Computed values

HSE06 predicts that tetragonal radium strontium gold oxide Ra4SrAu2O8 (I4/mmm, #139) has a computed lowest direct bandgap of 2.47 eV and a computed E_g (with SOC) of 2.47 eV.

HSE06 gives karrooite (Ti2MgO5) a computed lowest direct bandgap of 4.54 eV. When Ti2MgO5 (Cmcm) is measured, the band gap is 3.6 eV (298 K).

HSE06 gives hexagonal Tl3AsO4 (P63, #173) a computed lowest direct bandgap of 3.58 eV.

HSE06 gives tetragonal In3AgSb2Te2 (P-4m2, #115) a computed lowest direct bandgap of 0.41 eV, a computed E_g (with SOC) of 0.18 eV, a mass density of 5.69 g cm⁻³ and an energy relative to the most stable decomposition products of 7 meV/atom.

HSE06 predicts that rhombohedral calcium mercury oxide CaHgO2 (R-3m, #166) has a computed lowest direct bandgap of 4.31 eV, a mass density of 6.48 g cm⁻³ and an energy relative to the most stable decomposition products of -129 meV/atom.

HSE06 gives AgAsO3 (P-1) a computed lowest direct bandgap of 2.14 eV.

HSE06 gives monoclinic CaSeO3 (P21/c, #14) a computed lowest direct bandgap of 6.07 eV.

HSE06 gives orthorhombic Bi2TeO6 (Cmce, #64) a computed lowest direct bandgap of 2.94 eV and a computed E_g (with SOC) of 2.89 eV.

r2SCAN+rVV10 predicts that tetragonal Zn5Se4S (I-4, #82) has a computed lowest direct bandgap of 2.00 eV. As measured, ZnS0.2Se0.8 (P63mc) has a band gap of 2.84 eV (nanostructure, UV-vis absorption edge).

HSE06 predicts that Bi2TeS2 (R3m) has a computed lowest direct bandgap of 1.21 eV.

r2SCAN+rVV10 gives Ga2Te3 (Cc) a computed lowest direct bandgap of 1.10 eV.

HSE06 gives rhombohedral Ba3YB3O9 (R-3, #148) a computed lowest direct bandgap of 6.50 eV and a computed E_g (with SOC) of 6.45 eV.

HSE06 gives cubic Na3AsS3 (P213, #198) a computed lowest direct bandgap of 3.52 eV and a computed E_g (with SOC) of 3.41 eV.

HSE06 gives monoclinic Ca6Ge2O (P21/c, #14) a computed lowest direct bandgap of 1.16 eV.

HSE06 gives 2H-LiNbS2 (P63/mmc) a computed lowest direct bandgap of 1.95 eV and a computed E_g (with SOC) of 1.14 eV.

HSE06 gives monoclinic YSeO3F (P21/c, #14) a computed lowest direct bandgap of 6.09 eV, a computed E_g (with SOC) of 5.89 eV, a mass density of 4.76 g cm⁻³ and an energy relative to the most stable decomposition products of 25 meV/atom.